First-principles data

When ZnMg3SeS3 (space group #25) is calculated with PBEsol, the mean atomic volume is 22.5 Å³/atom.

When SeO2 (space group #15) is calculated with rVV10, the mean atomic volume is 15.6 Å³/atom. Experimentally, SeO2 (P42/mbc) has a volume of 14.65 Å³/atom (173 K, diffraction).